DFT results

When Hf2Au (I4/mmm) is calculated with r2SCAN, the formation energy from the elements is -0.46 eV per atom. When Bi2ThO4F2 (C2/m) is calculated with r2SCAN, the volume per atom is 15.2 A^3/atom. When Th2Sb (I4/mcm) is calculated with r2SCAN, the elastic shear modulus is 38 GPa and the Young's modulus is 99 GPa. We ran PBE on D024 ZrPd3 and found that its formation energy from the elements is -0.83 eV per atom. When it is measured, the formation enthalpy is -338 kJ/mol. When OsIrB2 (P-6m2) is calculated with r2SCAN, the volume per atom is 10.5 A^3/atom. We ran r²SCAN+rVV10 on TlY(CN2)2 (P-3m1) and found that its volume per atom is 16.1 A^3/atom. We ran r2SCAN on Rb2PbO3 (Cmc21) and found that its calculated smallest direct band-gap energy Eg,dir is 1.89 eV. We ran r2SCAN on RbNaCdO2 (I-4m2) and found that its high-frequency dielectric constant ε∞ (r2SCAN) is 3.67. When CsFeO2 (P41212) is calculated with r²SCAN+U, the energy of the lowest non-altermagnetic order relative to the lowest altermagnetic order is 159.3 meV per magnetic atom, the mean altermagnetic band splitting is 0.020 eV and the maximum altermagnetic spin splitting is 0.16 eV. We ran r²SCAN+U on Cs2LiCeBr6 (Fm-3m) and found that its mass density is 4.13 g/cc and its energy relative to the most stable decomposition products is 1 meV atom⁻¹. We ran r²SCAN+rVV10 on Ba3Sb2 (R-3c) and found that its mass density is 4.25 g/cc and its cohesive energy is 3.64 eV per atom. When Sb2OS2 (P-1) is calculated with r²SCAN+D4, the volume per atom is 21.3 A^3/atom. When BaSiF6 (R-3m) is calculated with a fit to the RPA's screening (on r²SCAN's bands), the inverse screening length is 1.51 Å⁻¹. We ran r2SCAN on K3SbSe3 (R3c) and found that its mass density is 3.36 g/cc, its energy relative to the most stable decomposition products is 18 meV atom⁻¹ and its cohesive energy is 2.93 eV per atom. We ran HSE06 on Sr2ScTaO6 (C2/m) and found that its calculated electronic band gap is 5.03 eV. When Ca2Cu2O5 (Cmcm) is calculated with r2SCAN, the mass density is 4.60 g/cc, the energy relative to the most stable decomposition products is 105 meV atom⁻¹, the cohesive energy is 4.69 eV per atom and the density of states at the Fermi energy is 0.20 per eV per atom. When HgAuSBr (Pmma) is calculated with HSE06+D3, the volume per atom is 27.4 A^3/atom. We ran r2SCAN on CaFe4Al8 (I4/mmm) and found that its ΔE = E(FM) − E(lowest order, noncollinear included) is 0.0 meV per magnetic atom. When CaLaCoO4 (P4/mmm) is calculated with r2SCAN (remark: the magnetic order is undecided), the net magnetization is 0.01 Bohr magnetons per atom. We ran r2SCAN on hexagonal La2O2S (P-3m1) and found that its incompressibility is 104 GPa. We ran r2SCAN on CaZrN2 (R-3m) and found that its bulk modulus B is 175 GPa, its elastic shear modulus is 133 GPa and its Young's modulus is 319 GPa. We ran r2SCAN on CsCrVF6 (Imma) and found that its volume per atom is 15.8 A^3/atom. When CaPtAl (Pnma) is calculated with r2SCAN, the formation energy from the elements is -1.03 eV per atom. We ran PBE on NaAlH4 (Cmcm) and found that its mass density is 1.01 g/cc, its energy relative to the most stable decomposition products is 11 meV atom⁻¹ and its cohesive energy is 2.39 eV per atom. In experiments on NaAlH4 (I41/a), the density is 1.27 g/cm³ (powder, over 98% pure). When MnFeF6 (C2/c) is calculated with r²SCAN+U, the net magnetization is 0.00 Bohr magnetons per atom. When CdGaCrF5 (Pmmm) is calculated with r²SCAN+U, the formation energy from the elements is -2.21 eV per atom. We ran PBE on Li3FeO4 (Pmn21) and found that its net magnetization is 0.00 Bohr magnetons per atom. We ran HSE06 on TlPtF3 (Pm-3m) and found that its calculated smallest direct band-gap energy Eg,dir is 2.82 eV. We ran r2SCAN on Sr4Fe4O11 (P4/mmm) and found that its volume per atom is 11.9 A^3/atom. When Sr4Fe4O11 (Cmmm) is measured, the volume is 12.17 Å³/atom (diffraction). We ran r2SCAN on Z-phase CrNbN (spin polarisation off) and found that its elastic shear modulus is 175 GPa and its Young's modulus is 440 GPa. When NaGaGe (P63/mmc) is calculated with r2SCAN, the mass density is 3.91 g/cc and the cohesive energy is 2.81 eV per atom. When Rb2Hg3Te4 (Ibam) is calculated with PBE, the formation energy from the elements is -0.50 eV per atom.